Simulation summary

At the DFT (PBE) level, Pt4Ge3Si3 (Pm) (+6.75% [100]/[001] shear strain) shows a D(E) averaged from about 0.4 eV below to about 0.4 eV above EF of 0.261 states/eV per atom.
At the DFT (PBEsol) level, WMoRu6 intermetallic (P-6m2) (ε_biax = +3% in the (0001) plane, all other strains zero) shows a D(E) averaged from about 0.2 eV below to about 0.2 eV above EF of 1.072 states/eV per atom, a strain energy of 55.35 meV/atom and a ⟨σ∥⟩ (tension positive) of 19.54 GPa.
At the HSE06@PBE level, HfWO5 (hafnium tungsten oxide) (Pmn2_1) (-1.2% uniaxial strain parallel to [100]) shows a calculated minimum vertical band gap of 2.619 eV.
According to DFT (PBE), alpha-FeSi2 has an E_form of -0.4 eV/atom. Experimentally, FeSi2 (P4/mmm) has a formation enthalpy of -77.8 kJ/mol (tetragonal).
At the optB86b-vdW level, CoNiSn8 intermetallic (C222) shows a D(E) averaged from about 0.2 eV below to about 0.2 eV above EF of 0.542 states/eV per atom.
According to PBEsol0, Sb2S3 (R-3m) has a calculated minimum vertical band gap of 1.112 eV. Experiment gives Sb2S3 (Pnma) a smallest direct gap of 1.72 eV (single crystal, direct, optical absorption).
According to PET-MAD-S 1.6 (machine-learned potential), Suzuki-type Li6MgCl8 (Fm-3m) has a K0 of 31 GPa.
At the WC level, FeTaS4 (P-6m2) (+1.5% biaxial strain in the (0001) plane) shows a D(E) averaged from about 0.2 eV below to about 0.2 eV above EF of 0.662 states/eV per atom, a spin polarisation of the electronic states near the Fermi level of -17.52 % and a maximum site-projected spin moment of 1.541 Bohr magnetons.
At the WC level, an ultrathin sheet of Bi2S3 (bismuth sulfide) (+2% in-plane biaxial strain) shows an ionization potential (IP) of 6.7 eV.
According to PET-OMat-S (machine-learned potential), MnP-type PtGe (ε_biax = +2.25% in the (001) plane, all other strains zero) has a strain energy of 16.21 meV/atom and a ⟨σ∥⟩ (tension positive) of 6.421 GPa.
According to DFT (r2SCAN), 4H-SiC (P6_3mc) (P = 2.5 GPa) has a volume per atom of 10 Å^3/atom. As measured, SiC (R3m) at ambient pressure has a volume of 10.33 Å³/atom (diffraction).
According to DFT (LDA), TiMoSe4 (P-6m2) (on the lattice of WMoSe4) has a D(E) averaged from about 0.2 eV below to about 0.2 eV above EF of 0.282 states/eV per atom.
At the SevenNet-l3i5 (machine-learned potential) level, SiGe (P3m1) shows a Hill-averaged shear modulus GH of 38.50 GPa, an isotropic Young's modulus in the Voigt–Reuss–Hill (VRH) scheme of 99.40 GPa, an elastic constant C11 of 136.2 GPa, an elastic constant C12 of 55.65 GPa, an elastic constant C13 of 49.35 GPa and an elastic constant C33 of 131.6 GPa.
According to DFT (LDA), InGaS2 (P-6m2) has an electron effective mass m* of 0.15 m_0.
According to SevenNet-l3i5 (machine-learned potential), CoCu intermetallic (P-6m2) has an E_form of 0.1 eV/atom.
At the DFT (PBE) level, TiTaRu4 intermetallic (F-43m) shows a D(E) averaged from about 0.2 eV below to about 0.2 eV above EF of 1.279 states/eV per atom.